Simulation summary

Calculations on cubic TiRuFeGe in No. 216 with WC (remark: without LO-TO splitting) yield a top optical phonon of 268 cm-1.
Calculations on Ti4ZnCoN2 in Amm2 (+1.2% biaxial strain in the (010) plane) with DFT (PBEsol) (remark: without LO-TO splitting) yield a top optical phonon of 633 cm-1.
Calculations on rock-salt TiN (ε_biax = +2% in the (111) plane, all other strains zero) with PET-MAD-S 1.6 (machine-learned potential) (remark: without LO-TO splitting) yield a top optical phonon of 497 cm-1.
With DFT (PBEsol), we obtain for rhombohedral Ba3Bi2O8 in No. 166 (remark: without LO-TO splitting) a top optical phonon of 669 cm-1.
With PET-OMAD-S (machine-learned potential), we obtain for orthorhombic TiSe2 in No. 60 (biaxially strained by -1.6% in the (001) plane) (remark: without LO-TO splitting) a top optical phonon of 313 cm-1.
Calculations on Na2WO4 in I-42m with HSE12 (remark: without LO-TO splitting) yield a top optical phonon of 974 cm-1. When Na2WO4 (cubic spinel, Fd-3m) is measured, the highest zone-centre phonon is 925 cm⁻¹ (powder, 300 K, Raman spectroscopy).
With HSE06+D3(BJ), we obtain for trigonal TiPtS3Te in No. 156 (remark: without LO-TO splitting) a top optical phonon of 369 cm-1.
With DFT (r2SCAN), we obtain for Y3PBi2 in P-3m1 (remark: without LO-TO splitting) a top optical phonon of 251 cm-1.
With hybrid DFT (HSE06), we obtain for Ni3InSn2 in P6/mmm (+3% biaxial strain in the (0001) plane, other dimensions held) (remark: without LO-TO splitting) a top optical phonon of 231 cm-1.
Calculations on chalcopyrite CdSiAs2 (shear strain of +1.5% between the [110] and [001] directions) with MACE-MPA-0 (machine-learned potential) (remark: without LO-TO splitting) yield a top optical phonon of 341 cm-1.
Calculations on monoclinic GaBi3SeTe5 in No. 6 with r2SCAN+rVV10 (remark: without LO-TO splitting) yield a top optical phonon of 185 cm-1.
Calculations on rhombohedral YGaN2 in No. 160 (lattice fixed to that of ScGaN2) with DFT (r2SCAN) (remark: without LO-TO splitting) yield a top optical phonon of 823 cm-1.
Calculations on rhombohedral CdGa4P4Se in No. 160 with DFT (r2SCAN) (remark: without LO-TO splitting) yield a top optical phonon of 375 cm-1.
With PET-MAD-S 1.6 (machine-learned potential), we obtain for monoclinic In2BAlSb4 in No. 6 (remark: without LO-TO splitting) a top optical phonon of 480 cm-1.
Calculations on trigonal Sc6O in No. 162 with DFT (r2SCAN) (remark: without LO-TO splitting) yield a top optical phonon of 358 cm-1.
With hybrid DFT (HSE06), we obtain for ZrZn5 in Cmmm (remark: without LO-TO splitting) a top optical phonon of 224 cm-1.
With hybrid DFT (HSE06), we obtain for hexagonal TiIrGe in No. 187 ([0001] axis strained uniaxially by +0.75%) (remark: without LO-TO splitting) a top optical phonon of 268 cm-1.
Calculations on K4TlF5 in I4 (on the lattice of Rb4TlF5) with DFT (r2SCAN) (remark: without LO-TO splitting) yield a top optical phonon of 194 cm-1.
Calculations on orthorhombic SBr in No. 41 (P = 6 GPa) with PBEsol+D3 (remark: without LO-TO splitting) yield a top optical phonon of 518 cm-1.
Calculations on tetragonal AlSb2O4Br in No. 123 with MACE-MPA-0 (machine-learned potential) (remark: without LO-TO splitting) yield a top optical phonon of 616 cm-1.
With SevenNet-0 (machine-learned potential), we obtain for hexagonal Sc2AuZnSi2 in No. 187 (remark: without LO-TO splitting) a top optical phonon of 329 cm-1.
Calculations on triclinic YPSe4 in No. 2 (P = 1.5 GPa) with HSE06+D3 (remark: without LO-TO splitting) yield a top optical phonon of 492 cm-1.
Calculations on 1T-ZrTe2 in P-3m1 (+3% uniaxial strain along [1-100]) with HSE06+D3(BJ) (remark: without LO-TO splitting) yield a top optical phonon of 237 cm-1.
With DFT (PBEsol), we obtain for antiferroelectric NaCN (remark: without LO-TO splitting) a top optical phonon of 2128 cm-1.
With hybrid DFT (HSE06), we obtain for anti-CdI2-type Ti2O in P-3m1 (+1.5% shear strain between [11-20] and [1-100]) (remark: without LO-TO splitting) a top optical phonon of 506 cm-1.
Calculations on rhombohedral KZn2BO3Cl2 in No. 155 (biaxially strained by -0.75% in the (0001) plane) with PBE0 (remark: without LO-TO splitting) yield a top optical phonon of 1298 cm-1.
With DFT (r2SCAN), we obtain for tetragonal In2Ga2AlAs5 in No. 119 (remark: without LO-TO splitting) a top optical phonon of 366 cm-1.
Calculations on tetragonal MnFe2Al3 in No. 123 (P = 4 GPa) with PET-OMat-S (machine-learned potential) (remark: without LO-TO splitting) yield a top optical phonon of 356 cm-1.
Calculations on trigonal SrLaAg2Sb2 in No. 164 with PET-MAD-S 1.6 (machine-learned potential) (remark: without LO-TO splitting) yield a top optical phonon of 156 cm-1.
With MACE-MPA-0 (machine-learned potential), we obtain for hexagonal BaCaSe2 in No. 194 (remark: without LO-TO splitting) a top optical phonon of 218 cm-1.
With DFT (PBEsol), we obtain for CoGa in P213 (remark: without LO-TO splitting) a top optical phonon of 298 cm-1.
With Stillinger-Weber (force field), we obtain for Cd4SSe2Te in R3m (-1% biaxial strain in the (10-10) plane) (remark: without LO-TO splitting) a top optical phonon of 355 cm-1.